Calculated properties

ScFeGe (I4/mmm, #139) / r2SCAN (remark: doubtful: it relaxed to a cell whose proportions differ from the given one's by over 8%) / density of states within about 0.4 eV of the Fermi level 0.730 states/eV per atom / spin polarisation near the Fermi level -25.57 % / largest spin moment on one atom 2.789 μB; vs measured: ScFeGe (P-62m): ordered moment = 0.53 μB (for Fe, at 4 K, by neutron diffraction, on a single crystal)
hexagonal WC (P$\bar{6}$m2, #187), Re incorporated on the W sublattice, 1 of 18 replaced / r²SCAN+D3(BJ) / density of states within about 0.4 eV of the Fermi level 0.116 states/eV per atom